DFT results

DFT-LDA predicts that ordered Ga<sub>0.625</sub>Al<sub>0.375</sub>Te<sub>0.375</sub>Se<sub>0.625</sub> in P3m1 (under 1 GPa) (remark: doubtful: the gap is so narrow that the bands may be inverted) has a hole effective mass (harmonic mean over directions) of 0.201 m_0.
SevenNet-l3i5 (machine-learned potential) predicts that Ba<sub>2</sub>La<sub>2</sub>O<sub>5</sub> in P2<sub>1</sub>/c has a lowest ω<sub>opt</sub>(Γ) (< 0 if imaginary) of 51.42 cm-1.
GGA-PBEsol predicts that Ag2Al in Cmmm (+1% uniaxial strain along [010], other dimensions held) has a mean density of states in a window of roughly ±0.2 eV centred on E<sub>F</sub> of 0.261 states/eV per atom.
OFR2 predicts that Ru<sub>3</sub>Co<sub>4</sub>Sn<sub>2</sub> in P-3m1 (remark: not the ground state) has a magnetization M of 0.45 Bohr magnetons per atom.
GGA-PBEsol gives TiTa<sub>2</sub>Mo<sub>4</sub> in C2/m a mean density of states in a window of roughly ±0.2 eV centred on E<sub>F</sub> of 0.722 states/eV per atom.
GGA-PBEsol gives GaPbIO6 in P312 a Debye characteristic temperature from elastic data of 359.8 K.
r2SCAN+D3(BJ)-ATM gives GaSiGe2C3N in Pm an E<sub>form</sub> of -0.08 eV atom⁻¹.
vdW-DF-C09 gives ordered In<sub>0.5</sub>Al<sub>0.5</sub>BP<sub>2</sub> in P3m1 (-1.5% isotropic strain within the (0001) plane) a mean density of states in a window of roughly ±0.2 eV centred on E<sub>F</sub> of 0.146 states/eV per atom.
r2SCAN meta-GGA gives Ag<sub>2</sub>MnSiSSe<sub>3</sub> in Cm a magnetization M of 0.62 Bohr magnetons per atom.
PET-OMat-S (machine-learned potential) predicts that Nb<sub>4</sub>W<sub>2</sub>Ta<sub>3</sub> in P-3m1 has an E<sub>form</sub> of 0.00 eV atom⁻¹.
WC predicts that AlAgF<sub>6</sub> in R-3 has an atomic volume of 11.7 Å³/atom.
SCAN predicts that ordered SrIn<sub>0.5</sub>Ga<sub>1.5</sub>Ag<sub>2</sub> in P-4m2 (remark: doubtful) has a R(589 nm) of 75.34 % and a k (589 nm) of 4.163.
r2SCAN meta-GGA gives Au<sub>4</sub>Ag<sub>3</sub>CdIn in P-1 (P-1 ordering, 100% unlike pairs) an atomic volume of 18.1 Å³/atom.
GGA-PBEsol predicts that CoPt7 in I4/mmm (+1.6% biaxial strain in the (001) plane) has a mean density of states in a window of roughly ±0.2 eV centred on E<sub>F</sub> of 1.415 states/eV per atom, a spin polarization around the Fermi energy of -24.50 %, a largest local spin magnetic moment μ<sub>spin</sub> of 2.037 μB, a strain energy of 7.349 meV atom⁻¹ and a mean in-plane stress (negative in compression) of 4.929 GPa.
r2SCAN meta-GGA predicts that Mn<sub>4</sub>Fe<sub>8</sub>NiPt in C2 (remark: doubtful: the result may owe much to the strain of another method's geometry) has a mean density of states in a window of roughly ±0.4 eV centred on E<sub>F</sub> of 0.798 states/eV per atom, a spin polarization around the Fermi energy of -24.10 % and a largest local spin magnetic moment μ<sub>spin</sub> of 3.283 μB.
Measurements on unstrained Sn2Cu5S7 (C2) find a volume of 19.59 Å³/atom (293 K, diffraction). GGA-PBEsol gives Sn<sub>2</sub>Cu<sub>5</sub>S<sub>7</sub> in C2 (+1.2% isotropic strain within the (100) plane) an atomic volume of 19.4 Å³/atom.
r2SCAN+D3(BJ) predicts that Ca<sub>2</sub>CoO<sub>3</sub>Br in P4/nmm has an E<sub>form</sub> of -2.40 eV atom⁻¹.
MACE-MPA-0 (machine-learned potential) gives Hf<sub>2</sub>Nb<sub>2</sub>CN in P3m1 an E<sub>form</sub> of -0.84 eV atom⁻¹.
HSE06 hybrid DFT gives ordered Sr<sub>0.25</sub>Ca<sub>0.75</sub>Po in Pm-3m (+0.5% isotropic strain within the (110) plane) a density of 5.920 g/cm³, a mean distance to the closest neighbouring atom of 3.316 Å, a shortest Po–X distance (X in the first shell) of 3.316 Å, a longest Po bond length in the first coordination shell of 3.329 Å and an out-of-plane strain ε<sub>⊥</sub> for the (110) orientation of -0.375 %.
GGA-PBEsol predicts that BaSrLaTaO<sub>6</sub> in Cm (remark: doubtful) has a hole effective mass (harmonic mean over directions) of 3.203 m_0.
r2SCAN meta-GGA predicts that HfRuRhIn in P-43m has a cell length a of 6.416 Å, a density of 12.51 g/cm³, a mean distance to the closest neighbouring atom of 2.764 Å, a shortest Ru–X distance (X in the first shell) of 2.744 Å and a longest Ru bond length in the first coordination shell of 2.776 Å.
HSEsol gives Mg<sub>2</sub>YSbO<sub>6</sub> in R3 ([0001]–[1-100] shear strain: +2.4%) a CBM effective mass of 0.42 m_0.
GGA-PBEsol predicts that CuAg<sub>2</sub>VS<sub>3</sub>Se in Cm has a calculated band gap E<sub>g</sub> of 0.67 eV.
Experimentally, PbSe (Fm-3m) has a volume of 28.45 Å³/atom (120 K, diffraction). r2SCAN+rVV10 gives PbSe in Cmcm an atomic volume of 28.5 Å³/atom.